DFT results

Task: estimate the SevenNet-0 (machine-learned potential) result for TlGaBi2 [P4/mmm].
Answer: atomic volume 29.9 Å³/atom

Task: estimate the DFT-PBE result for gamma TiAl.
Answer: atomic volume 16.2 Å³/atom

Q: What does MACE-MPA-0 (machine-learned potential) give for Sn₃Te₂ [P2₁/m]?
A: The atomic volume is 33.4 Å³/atom.

Q: What does DFT-PBEsol give for Ti3Co3Ge2Si [P-6] (-1% biaxial strain in the (0001) plane)?
A: The atomic volume is 12.9 Å³/atom.

Q: What does DFT-PBE give for cubic LaScO₃?
A: The atomic volume is 13.5 Å³/atom.
As measured, LaScO3 (Pnma) has a volume of 13.31 Å³/atom (diffraction).

Task: estimate the PW91 result for Cd₂Hg₂STe₃ [Pm] (+1.2% biaxial strain in the (100) plane).
Answer: atomic volume 34.1 Å³/atom

Task: estimate the MEAM (force field) result for B2 MnNi [Pm-3m] (-1.2% biaxial strain in the (110) plane) (remark: not the ground state).
Answer: atomic volume 11.5 Å³/atom
Experiment gives unstrained MnNi (Pm-3m) a volume of 13.23 Å³/atom (diffraction).

Task: estimate the GFN1-xTB (tight binding) result for Ga₆AsN₅ [P31m] (+0.8% biaxial strain in the (0001) plane).
Answer: atomic volume 14.5 Å³/atom